1. Sr2HfSnO6 (P4/mmm), relaxed from P4mm: HSE06@PBE computed lowest direct band-gap energy E_dir 4.828 eV
2. HfSiC2 (P3m1): PBE hole effective mass (harmonic mean over directions) 1.078 m_e
3. HfSnS4, freestanding sheet: r²SCAN computed electronic band gap 0.68 eV
4. Sr2Mn6As5 (I4/mmm): PBE V/N 19.9 Å³/atom
5. SbVTe4, freestanding sheet, uniaxially strained in-plane by -1.5%, normal to a shortest lattice vector: PBE density of states N(E) averaged over approximately EF ± 0.2 eV 0.527 states/eV per atom, spin polarization near EF 31.00 %, maximum site-projected spin moment 1.352 Bohr magnetons, in-plane uniaxial stress (+ tensile, − compressive) -0.735 N/m
6. TaNbS5 (I4mm): MACE-MPA-0 (machine-learned potential) (remark: without LO-TO splitting) highest Γ-point phonon frequency 473 cm⁻¹
7. Sn2Ge3Si3 (Pm): PET-OMAD-S (machine-learned potential) softest optical mode frequency at q = 0 (negative if unstable) 32.72 cm⁻¹
8. zinc-blende gallium(III) arsenide (F-43m), uniaxial strain ∥ [001]: -2%: PBE crystallographic density Dx 5.045 g/cm^3, mean nearest-neighbour distance 2.492 Å, min. Ga–1NN distance 2.492 Å, longest Ga–X distance (X = first-shell neighbor) 2.492 Å, average lateral strain 0.631 %; vs experimental value: unstrained GaAs (cubic, F-43m): density = 5.3 g/cm³ (single crystal)
9. α-quartz germania, P = 3 GPa: HSE06@PBE computed lowest direct band-gap energy E_dir 5.408 eV; vs experimental value: GeO2 (hexagonal, quartz type, P3121) at ambient pressure: band gap = 6.6 eV
10. Sn2SeTe (Cm): PBEsol V/N 28.6 Å³/atom
11. In2GaAlP4 (Cm), biaxially strained by -3% in the (001) plane: r²SCAN ε(0) 11.3
12. MgHgAsBr (R3m): PBEsol lattice constant a 4.442 Å, c lattice constant 21.05 Å, crystallographic density Dx 5.260 g/cm^3, mean nearest-neighbour distance 2.567 Å
13. PbZnSeTe (Fmmm): PBEsol longest Pb–X distance (X = first-shell neighbor) 2.923 Å
14. MgSiNSb (P3m1), +1% uniaxial strain along [0001]: SevenNet-0+D3(BJ) (machine-learned potential) (remark: doubtful: it relaxed to a cell whose proportions differ from the given one's by over 8%; without LO-TO splitting) highest Γ-point phonon frequency 825 cm⁻¹
15. WSSe, freestanding sheet: LAK (remark: doubtful) conduction band minimum below the vacuum level 4.26 eV
16. rock-salt lead(II) telluride (Fm-3m), biaxially strained by +2% in the (001) plane: PBEsol ΔE vs. the undeformed cell 9.958 meV per atom, mean in-plane stress σ∥ (positive = tensile) 2.264 GPa
17. MoCoSi (P-62m), uniaxial strain ∥ [11-20]: -1.5%: PET-MAD-S 1.6 (machine-learned potential) V/N 12.3 Å³/atom
18. Al4PAs3 (P-43m), uniaxial strain ∥ [001]: -2%: PBEsol (remark: without LO-TO splitting) highest Γ-point phonon frequency 399 cm⁻¹
19. Si7C (P-43m), +1.8% shear deformation between [110] and [001]: GFN1-xTB (tight binding) density of states N(E) averaged over approximately EF ± 0.2 eV 0.146 states/eV per atom, ΔE vs. the undeformed cell 1.276 meV per atom, σ_shear 1.181 GPa
20. rock-salt LaSb (Fm-3m), +1% biaxial strain in the (001) plane: PET-OMat-S (machine-learned potential) ΔE vs. the undeformed cell 2.731 meV per atom, mean in-plane stress σ∥ (positive = tensile) 1.207 GPa
21. zinc metastannate (ZnSnO3) (C2/m): PBEsol computed lowest direct band-gap energy E_dir 1.475 eV; vs experimental value: ZnSnO3 (R-3): band gap = 3.7 eV (powder, optical absorption)
22. CaPbZr2O6 (Pmm2): r²SCAN (remark: doubtful) conduction-band effective mass 0.86 m_e
23. MgZn4O5 (C2/m): MACE-MPA-0+D3(BJ) (machine-learned potential) Voigt–Reuss–Hill shear modulus 77.68 GPa, VRH Young's modulus 204.4 GPa, Voigt-Reuss-Hill Poisson ratio ν_VRH 0.316, longitudinal wave velocity of the polycrystalline aggregate 6.833 km/s, S-wave velocity of the polycrystalline material 3.547 km/s, elastic Debye temperature θD 551.6 K
24. SnSi5C4Ge2 (P3m1), uniaxial strain ∥ [1-100]: +1.2%: LDA density of states N(E) averaged over approximately EF ± 0.4 eV 0.157 states/eV per atom
25. HfAuAl (F-43m): PET-OMat-S (machine-learned potential) formation enthalpy -0.53 eV atom⁻¹
26. iridium monosilicide (IrSi) (Pm-3m): PBE density of states N(E) averaged over approximately EF ± 0.2 eV 1.138 states/eV per atom, average band velocity magnitude at EF 3.420 10⁵ m/s
27. CaHfO2S (P4/mmm), P = 9 GPa: PBE0@PBE computed electronic band gap 4.63 eV
28. CoIrTi2CuAl5 (Pm): PBEsol density of states N(E) averaged over approximately EF ± 0.2 eV 0.521 states/eV per atom
29. rhombohedral BTO (R3m), biaxially strained by -0.8% in the (10-10) plane: HSE06 computed electronic band gap 3.85 eV; vs experimental value: unstrained BaTiO3 (P4mm): band gap = 3.2 eV
30. MgCdSSe (P3m1): PBE conduction-band effective mass 0.17 m_e
31. NbCo2 (Fd-3m): PBEsol formation enthalpy -0.20 eV atom⁻¹; vs experimental value: formation enthalpy = -0.198 eV/atom (298 K)
32. hafnium monocarbide (HfC) (P6_3mc): SevenNet-l3i5 (machine-learned potential) V/N 14.8 Å³/atom